Simulation summary

| Compound | Symmetry | System | Method | Remark | Result | observed |
|---|---|---|---|---|---|---|
| L10 CoPt(101) surface | - | 13.1-Å-thick slab | GGA-PBE | - | surface energy σ 1.70 J/m² | - |
| hafnium silicate | P2 | - | HSE06@PBE | - | calculated E_g 6.42 eV | HfSiO4 (amorphous): band gap 6.0 eV |
| monoclinic zirconia(001) surface | P21/c | 10.4-Å-thick slab | DFT-LDA | doubtful: it includes the strain energy of another functional's geometry | surface energy σ 1.84 J/m² | ZrO2 (monoclinic, P21/c): mean surface energy 1.9 J/m² (surface enthalpy, derived from calorimetric data) |
| Cd2MgSeTe2 | P3m1 | Bi at the Se position (BiSe), substitution level 1/4 | r²SCAN | - | lattice parameter along the a axis 4.582 Å; length of lattice vector c 10.97 Å; average nearest-neighbor distance at the 4-coordinate dopant site 2.886 Å; change in cell volume per atom 2.607 % | - |
| tetragonal zirconium dihydride | - | - | TPSS | - | average DOS within approximately ±0.4 eV of the Fermi level 0.243 states/eV per atom | - |
| Ba2O6PbZr | Fm-3m | - | MACE-MPA-0+D3(BJ) (machine-learned potential) | - | mean atomic volume 15.6 Å³/atom | - |
| LiBaF3 | Pm-3m | neutral F vacancy, 40-atom cell, from the pure elements | r²SCAN | - | formation energy 7.04 eV | - |
| ordered Hf0.25Zr0.75O2 | Amm2 | neutral O vacancy (VO) (site 1 of 6), 24-atom supercell | GGA-PBE | - | largest displacement magnitude among host-lattice atoms 0.096 Å | - |
| MgSiO3 | C2/m | - | SevenNet-l3i5 (machine-learned potential) | - | mean atomic volume 9.4 Å³/atom | MgSiO3 (Pbca): volume 10.39 Å³/atom (diffraction) |
| ordered Ba0.5Sr0.5F2 | P4/nmm | - | r²SCAN | - | mean atomic volume 17.9 Å³/atom | - |
| Pb2SSe | R-3m | (11-20) surface, 8.5 Å film | PBE+rVV10L | - | ionization potential 4.65 eV | - |
| SnHfTi2O8 | P3m1 | - | GGA-PBEsol | - | harmonic mean of the directional hole effective masses 1.536 m0 | - |
| LiS6Ti3 | P-3m1 | Pb at the Ti position (PbTi) (site 2 of 2), substitution level 1/9 | GFN1-xTB (tight binding) | doubtful: it relaxed to a cell whose proportions differ from the given one's by over 8% | average DOS within approximately ±0.4 eV of the Fermi level 0.897 states/eV per atom | - |
| CuIn5O8 | F-43m | neutral In vacancy (6-fold site), 28-atom cell, from the pure elements | MACE-MPA-0 (machine-learned potential) | - | formation energy 3.61 eV | - |
| In16NO23 | P1 | - | r²SCAN | - | lattice parameter along the a axis 7.866 Å; unit-cell edge length b 7.878 Å; length of lattice vector c 8.009 Å | - |
| Al3InP2As2 | Fmm2 | - | PET-OMAD-S+D3(BJ) (machine-learned potential) | - | mean atomic volume 22.1 Å³/atom | - |
| CNNbTa | Cm | - | PET-MAD-S 1.6 (machine-learned potential) | - | incompressibility 256 GPa | - |
| zinc-blende InP | F-43m | (110) surface, 22.8 Å film | AM05 | doubtful: the run may have ended in a false, metastable or unconverged electronic or spin state | E_vac − E_F 5.10 eV | work function 4.65 eV ((110) face) |
| Ba2LaCu3O6 | P4/mmm | K substituting for Ba, 1 in 4 | PET-OMat-S (machine-learned potential) | - | energy of substitution 3.08 eV | - |
| GeLaO8SiTa | I-4m2 | - | HSE | - | calculated E_g 4.80 eV | - |
| MoReS4 | Pmmn | atomically thin sheet, number of layers: 2 | GGA-PBE | - | average DOS within approximately ±0.2 eV of the Fermi level 0.455 states/eV per atom | - |
| ordered Sn0.5Ge0.5HfO3 | - | Nb at the Hf position (NbHf) in a sheet, substitution level 1/6 | GGA-PBEsol | - | total spin moment per cell 1 μ_B; largest atomic spin magnetic moment 0.552 μ_B | - |
| Cl5Cs2ISn | I4mm | - | PET-OMat-S (machine-learned potential) | - | mean atomic volume 37.4 Å³/atom | - |
| AlSi2 | R-3m | - | WC | - | mean atomic volume 17.4 Å³/atom | - |